* Au₂BaTe₂ (I4/mmm, tetragonal): DFT (LDA) volume per atom 26.5 A^3/atom
* SnTi₂ (P6₃/mmc, hexagonal), under an applied pressure of 4 GPa: hybrid DFT (HSE06) volume per atom 17.4 A^3/atom [experiment: SnTi2 (P63/mmc) at ambient pressure: volume 17.81 Å³/atom (diffraction)]
* NiAs-type TiSe (P63/mmc), +2% biaxial strain in the (11-20) plane: PET-MAD-S 1.6 (machine-learned potential) volume per atom 17.7 A^3/atom [experiment: unstrained TiSe (P63/mmc): volume 17.06 Å³/atom (diffraction)]
* ordered In₀.₂₅Al₀.₂₅Ga₀.₅P₀.₂₅Sb₀.₇₅ (Cm, monoclinic): OFR2 volume per atom 27.6 A^3/atom
* BaSr2MgO (P4/mmm): DFT (r2SCAN) volume per atom 31.6 A^3/atom
* PbGeSi₂O₈ (Immm, orthorhombic): DFT (LDA) volume per atom 9.6 A^3/atom
* Sr8Sb3As (Amm2): DFT (PBEsol) volume per atom 35.0 A^3/atom
* ZrHf₂Y₃P₆ (C2/m, monoclinic): BEEF-vdW volume per atom 20.1 A^3/atom
* IrCoNbSi₂ (I-4m2, tetragonal): DFT (r2SCAN) volume per atom 13.8 A^3/atom
* ordered Mg₀.₂Zn₀.₈S₀.₆Te₀.₄ (R3m, rhombohedral): DFT (r2SCAN) volume per atom 23.8 A^3/atom
* CaCu2Se2 (P-3m1): GAM volume per atom 21.6 A^3/atom
* SrLaRu2Ge2 (P4mm): AM05 volume per atom 22.1 A^3/atom